Calculations on Rb₂Sb₄O₁₁ (No. 12) with r²SCAN yield a cell volume per atom of 15.8 Å^3/atom. Experimentally, it has a volume of 15.59 Å³/atom (120 K, diffraction).
With r²SCAN, we obtain for UMn₃Na₄S₈ (No. 166) a cell volume per atom of 20.1 Å^3/atom.
With r2SCAN+U, we obtain for Cs2PuO4 (I4/mmm) a cell volume per atom of 20.5 Å^3/atom.
With r2SCAN+rVV10, we obtain for AcRbSiSe₄ (No. 11) a cell volume per atom of 30.7 Å^3/atom.